Q: What does r2SCAN+rVV10 give for Na2PbPaCl8 (P2/m)?
A: The m_e* is 43.00 m0.

Experimentally, Nb2O5 (phase not stated) has an electron mass of 3 m_e (density-of-states).
Task: estimate the DFT-r2SCAN result for N-diniobium pentoxide (C2/m, no. 12).
Answer: m_e* 0.74 m0

Q: What does r2SCAN+rVV10 give for cadmium phosphorus triselenide (C2/m, no. 12)?
A: The m_e* is 0.22 m0.

Q: What does r2SCAN+rVV10 give for CoOs(NH3)6(SCN)6 (P-1, no. 2)?
A: The m_e* is 47.00 m0.

Q: What does r2SCAN+rVV10 give for C7H7CuINO (P212121, no. 19)?
A: The m_e* is 11.00 m0.

Task: estimate the DFT-r2SCAN result for SnCuAc2O6 (C2/m, no. 12).
Answer: m_e* 7.50 m0

Q: What does r2SCAN+rVV10 give for RbLiMnSe2 (I-4m2)?
A: The m_e* is 1.60 m0.

Task: estimate the DFT-r2SCAN result for Cu2InAlSe2S2 (C2).
Answer: m_e* 0.17 m0

Task: estimate the r2SCAN+rVV10 result for C8H10N4O4S (P-1, no. 2).
Answer: m_e* 4.40 m0

Task: estimate the r2SCAN+rVV10 result for Ga2RaBr6 (R3, no. 146).
Answer: m_e* 1.30 m0

Q: What does r2SCAN+rVV10 give for C10H10N4O2 (P-1, no. 2)?
A: The m_e* is 11.00 m0.

Q: What does r2SCAN+U+rVV10 give for ScFeO2Br2 (Pmm2, no. 25)?
A: The m_e* is 20.00 m0.

Q: What does r2SCAN+rVV10 give for Cd3AsI3 (Pm, no. 6)?
A: The m_e* is 0.17 m0.

Task: estimate the r2SCAN+rVV10 result for C5H9N3O (P21/c, no. 14).
Answer: m_e* 7.40 m0

Task: estimate the DFT-r2SCAN result for Tl6PoO6 (R-3, no. 148).
Answer: m_e* 0.92 m0

Task: estimate the r2SCAN+U+rVV10 result for CsRbMnBr4 (P21/m).
Answer: m_e* 0.45 m0

Q: What does r2SCAN+rVV10 give for cubic tripotassium antimonide?
A: The m_e* is 0.18 m0.

Q: What does r2SCAN+rVV10 give for Cs4CuAuP2 (C2/m)?
A: The m_e* is 0.39 m0.

Task: estimate the DFT-r2SCAN result for CuYS2 (P2/m, no. 10).
Answer: m_e* 0.51 m0

Task: estimate the r2SCAN+U result for CoTi4P6O24 (R-3, no. 148).
Answer: m_e* 26.00 m0

When Bi2S3 (Pnma) is measured, the electron mass is 0.76 m_e (polycrystal, 3.4e+19 carriers per cm³, 295 K).
Task: estimate the r2SCAN+rVV10 result for bismuth sulphide (R-3c, no. 167).
Answer: m_e* 0.32 m0

Q: What does r2SCAN+rVV10 give for Sr6Te3SeS2 (C2/m, no. 12)?
A: The m_e* is 0.39 m0.

Task: estimate the r2SCAN+rVV10 result for indium tribromide (C2/m, no. 12).
Answer: m_e* 0.48 m0

Q: What does r2SCAN+rVV10 give for HoCl2F (Immm, no. 71)?
A: The m_e* is 0.76 m0.